Calculated properties

CsErS2 (R-3m) | GGA-PBEsol | ρ 5.459 g/cm^3 | average nearest-neighbor distance ⟨d<sub>NN</sub>⟩ 2.901 Å | a-axis length 4.038 Å | cell length c 23.55 Å | mean Er-site bond distance (CN = 6) 2.726 Å [measured: a = 4.039, c = 24.017 Å]
Ge1 Hg1 Li2 S2 Te2 (C2) | r²SCAN | volume per atom 26 Å³/atom
Ga4NPAs2 (I-42m) | PET-OMAD-S (machine-learned potential) | volume per atom 19 Å³/atom
Au1 N2 Nb1 (R-3m) | GGA-PBEsol | volume per atom 13 Å³/atom
Au1 Hf4 In3 (I4/mmm) | r²SCAN | volume per atom 21 Å³/atom
Co4 Cu3 Ru1 (Cm), on the lattice of Rh3Co4Ru | HSE06 | electronic DOS in a window of about ±0.2 eV centered on the Fermi energy 0.288 states/eV per atom | spin polarisation near the Fermi level -0.23 % | largest local spin magnetic moment μ<sub>spin</sub> 2.252 μ_B
Pt3 Se6 Te2 V1 (P3m1), -1% uniaxial strain along [11-20] | r2SCAN+D3(BJ) | a-axis length 3.790 Å | cell length c 21.15 Å | ρ 8.689 g/cm^3 | average nearest-neighbor distance ⟨d<sub>NN</sub>⟩ 2.560 Å | distance from tellurium to the closest atom in its first coordination shell 2.644 Å | largest Te–ligand distance in the first coordination shell 2.650 Å
Ca2 In9 La1 (I4/mmm), I4/mmm order with 56% unlike pairs | r²SCAN | ρ 6.628 g/cm^3 | average nearest-neighbor distance ⟨d<sub>NN</sub>⟩ 3.297 Å | a-axis length 6.689 Å | cell length c 28.05 Å